{"compound": "MgZnO2", "space_group": "R3m", "system": "-1.2% biaxial strain in the (0001) plane", "observed": "MgZnO2 (alloy, P63mc): band gap = 4.5 eV (film)", "method": "LDA", "computed smallest direct gap [eV]": 1.902}
{"compound": "tetragonal aluminium orthophosphate (AlPO4)", "space_group": "I-4", "observed": "AlPO4 (P3121): volume = 12.86 Å³/atom (diffraction)", "method": "PBE+D3(BJ)-ATM", "volume [Å³ per atom]": 15.1}
{"compound": "HfTiO4", "space_group": "I-4m2", "system": "-1% biaxial strain in the (001) plane", "method": "HSE06", "computed smallest direct gap [eV]": 4.150}
{"compound": "CdI2-type nickel(IV) oxide", "system": "(0001) plane strained biaxially by +1%, remaining dimensions unchanged", "method": "GW (G0W0@PBE)", "computed smallest direct gap [eV]": 1.720}
{"compound": "MoVSeTe3", "space_group": "P3m1", "method": "LDA", "largest spin moment on one atom [μB]": 0.592}
{"compound": "pyrochlore cadmium pyrotantalate", "method": "HSEsol", "computed smallest direct gap [eV]": 4.003}
{"compound": "manganese monotelluride (MnTe)", "system": "nanosheet, keeping the CuTe lattice", "method": "PBEsol", "density of states within about 0.2 eV of the Fermi level [states/eV per atom]": 0.815, "spin polarisation near the Fermi level [%]": 44.20, "largest spin moment on one atom [μB]": 1.556}
{"compound": "tetragonal CsPbClI2", "space_group": "P4/mmm", "method": "HSE06@PBE", "computed band gap [eV]": 1.99}
{"compound": "orthorhombic LiCuB2C2", "space_group": "Imm2", "system": "-0.8% [001] uniaxial strain", "method": "PBEsol", "lattice constant a [Å]": 2.768, "lattice constant b [Å]": 14.83, "lattice constant c [Å]": 4.695, "density [g/cm³]": 4.001, "mean distance to the nearest neighbour [Å]": 1.749, "shortest distance from B to its first shell of neighbours [Å]": 1.567}
{"compound": "cubic PtCd2", "space_group": "Fm-3m", "method": "rSCAN", "volume [Å³ per atom]": 21.6}
{"compound": "rhombohedral GaAlAsSb", "space_group": "R3m", "method": "LDA", "volume [Å³ per atom]": 25.0}
{"compound": "tetragonal Cs3RbCl4", "space_group": "P4/mmm", "method": "PBE", "volume [Å³ per atom]": 35.9}